DFT results

compound, symmetry, theory, remark, result, expt.
rhombohedral Cu4 La1 Mg1 Sc2, "R3̄m, no. 166", DFT-r2SCAN, -, elastic constant (C11) 124 GPa; elastic constant (C12) 51.9 GPa; elastic constant (C13) 39.0 GPa; elastic constant (C33) 74.6 GPa; elastic constant (C44) 25.1 GPa; elastic constant (C14) -0.5 GPa, -
LaNi2Pt, R-3m, DFT-r2SCAN, -, plasma frequency 2.33 eV; rms Fermi velocity 2.21 ×10⁵ m/s; resistivity times mean free path 23.0 ×10⁻¹⁶ Ω m²; lowest plasma frequency 2.28 eV; highest plasma frequency 2.42 eV; resistivity times mean free path along best axis 21.6 ×10⁻¹⁶ Ω m², -
rhombohedral Np1 O12 Rb2 W3, "R3̄m, no. 166", r²SCAN shifted to the HSE06 gap, -, refractive index at 589 nm (across c) 2.22; refractive index at 589 nm (along c) 2.46, -
Ba2SrCaPt, P4/mmm, DFT-r2SCAN, -, states at the Fermi level 0.72 per eV per atom, -
triclinic La3 Pt4 Y1, "P1̄, no. 2", DFT-r2SCAN, -, nearest neighbours (Pt–Pt) 2.95 Å; nearest neighbours (Y–Pt) 2.95 Å; nearest neighbours (La–Pt) 3.00 Å, -
rhombohedral As12 Co3 Ni1, "R3̄, no. 148", DFT-r2SCAN, "metallic, and in good metals electrons carry most of the heat", bulk over shear modulus 1.39; longitudinal sound speed 5.84 km/s; transverse sound speed 3.54 km/s; mean sound speed 3.91 km/s; Debye temperature 449 K; minimum lattice thermal conductivity 1.1 W/(m K), -
monoclinic cobalt metavanadate (CoV₂O₆), "P2₁/c, no. 14", r²SCAN+U, -, hole mass (at 12° from c) 4.6 m_e; hole mass (at 12° from the normal to the bc plane) 7.0 m_e; hole mass (along b) 7.2 m_e, -
monoclinic Hf2 Pd1 Zr2, "C2/m, no. 12", DFT-r2SCAN, -, states at Fermi level with spin-orbit coupling 0.90 per eV per atom, -
orthorhombic Ga1 Pt1 Tb1, "Pnma, no. 62", DFT-r2SCAN, -, states at the Fermi level 0.50 per eV per atom, -
monoclinic BaSi₂O₄(OH)₂·2H₂O, "P2₁/c, no. 14", DFT-r2SCAN, -, volume 10.3 Å³/atom, volume = 10.32 Å³/atom (diffraction)
Pd(AsF6)Cl, P1, r²SCAN+rVV10, -, mean Bader basin volume (Pd) 17.5 Å³; mean Bader basin volume (As) 5.1 Å³; mean Bader basin volume (Cl) 24.1 Å³; mean Bader basin volume (F) 13.1 Å³, -
monoclinic ZnC₄N₂H₄I₂, "P2₁/m, no. 11", r²SCAN+rVV10, -, mean Bader charge (Zn) 0.97 e; mean Bader charge (C) 0.56 e; mean Bader charge (N) -1.34 e; mean Bader charge (H) 0.13 e; mean Bader charge (I) -0.53 e, -